Computed values

crystal	symmetry	system	method	remark	result	experiment
B2 TiOs	-	-	DFT-HSE06	-	cell volume per atom 14.5 Å^3/atom	volume 14.61 Å³/atom (diffraction)
hcp zinc	P6_3/mmc	-	DFT-HSE06	the same as without the splitting, since it has no polar mode	highest zone-center phonon frequency with LO-TO splitting 129 cm⁻¹	-
forsterite (Mg2SiO4)	Pnma	-	DFT-PBE	-	cell volume per atom 10.7 Å^3/atom	volume 10.37 Å³/atom (298 K, diffraction)
hexagonal titanium aluminum carbide 312	P6_3/mmc	-	r²SCAN+rVV10	-	cell length a 3.064 Å; length of lattice vector c 18.594 Å	a = 3.08, c = 18.58 Å
triclinic potassium tetraborate	P-1	-	PET-MAD (a learned potential that was trained on r²SCAN), at its own relaxed structure and not DFT's	-	cell volume per atom 11.9 Å^3/atom	volume 11.92 Å³/atom (diffraction)
half-Heusler LaPdBi	-	-	SCAN	-	G_iso 37.7 GPa; E_iso 97.5 GPa; isotropic Poisson's ratio 0.295; C11 143 GPa; C12 47.0 GPa; C13 47.0 GPa	Young's modulus 83 GPa (half-Heusler, polycrystal, PEM)
hexagonal DyCuGe	P6_3mc	-	HSE06+D3	-	T_Debye 364 K	-
tetragonal Tl4CdI6	P4/mnc	-	r²SCAN-L	-	cell length a 9.333 Å; length of lattice vector c 9.848 Å	a = 9.222, c = 9.603 Å (diffraction)
zinc blende boron phosphide	F-43m	-	optB88-vdW	-	zone-center TO phonon frequency 795 cm⁻¹	zone-centre TO phonon 799 cm⁻¹ (zincblende, 298 K, Raman scattering)
MnGa4	Im-3m	-	AM05	-	local spin moment on Mn 0.94 μB	ordered moment 0.8 μB (for Mn, at 1.5 K, by neutron powder diffraction, on a polycrystal)
orthorhombic Y-124	Cmmm	-	PBEsol, at 300 K with vibrations, on the crystal relaxed again in that	-	cell volume per atom 13.3 Å^3/atom	volume 13.49 Å³/atom (295 K, diffraction)
TiFe	Pm-3m	-	AM05	-	cell length a 2.914 Å	a = 2.978 Å (295 K, powder X-ray diffraction)
PbCl2-type barium bromide	-	geometry from r2SCAN plus rVV10 nonlocal correlation	G0W0@HSE06	-	calculated min. direct gap 7.00 eV	-
zinc blende aluminum arsenide	F-43m	-	LAK	-	heat of formation -0.58 eV/atom	formation enthalpy -27.8 kcal/mol (298 K)
elpasolite cesium silver bismuth bromide	-	-	vdW-DF-cx	-	G_iso 10.1 GPa; E_iso 26.7 GPa; isotropic Poisson's ratio 0.326; C11 45.4 GPa; C12 15.7 GPa; C13 15.7 GPa	Young's modulus 22.6 GPa, C11 40.2 GPa (single crystal, 293 K, Brillouin light scattering), C12 17.6 GPa (by inelastic x-ray scattering, on a single crystal)
t-sodium thiophosphate	-	-	HSE06+D3	-	cell volume per atom 19.7 Å^3/atom	volume 21.44 Å³/atom (300 K, diffraction)